DFT results

CaF2-type cobalt disilicide, +3% [110] uniaxial strain | GFN1-xTB (tight binding) (remark: without LO-TO splitting) | highest-frequency Γ mode without LO–TO splitting: 339 cm^-1
GaSr2VO6 in P4/mmm | PET-MAD-S 1.6 (machine-learned potential) (remark: without LO-TO splitting) | highest-frequency Γ mode without LO–TO splitting: 730 cm^-1
beta-Zr2N2S, under +2.25% shear between [1-100] and [11-20] | DFT (r2SCAN) (remark: without LO-TO splitting) | highest-frequency Γ mode without LO–TO splitting: 647 cm^-1
CaSO4 in F-43m, -1% uniaxial strain along [111] | DFT (PBE) (remark: without LO-TO splitting) | highest-frequency Γ mode without LO–TO splitting: 1060 cm^-1; vs measured: unstrained CaSO4 (Cmcm): highest zone-centre phonon = 1160 cm⁻¹ (Raman)
wurtzite aluminum arsenide | AM05 (remark: without LO-TO splitting) | highest-frequency Γ mode without LO–TO splitting: 357 cm^-1; vs measured: AlAs (zinc blende, F-43m): highest zone-centre phonon = 363 cm⁻¹ (Raman)
LiMg2Pt in Fm-3m, ε_biax = -1% in the (001) plane | PET-OMAD-S (machine-learned potential) (remark: without LO-TO splitting) | highest-frequency Γ mode without LO–TO splitting: 366 cm^-1
GaAlO3 in R-3 | PET-MAD-S 1.6+D3(BJ) (machine-learned potential) (remark: without LO-TO splitting) | highest-frequency Γ mode without LO–TO splitting: 726 cm^-1
GeHf2O6 in C222 | DFT (PBEsol) (remark: without LO-TO splitting) | highest-frequency Γ mode without LO–TO splitting: 978 cm^-1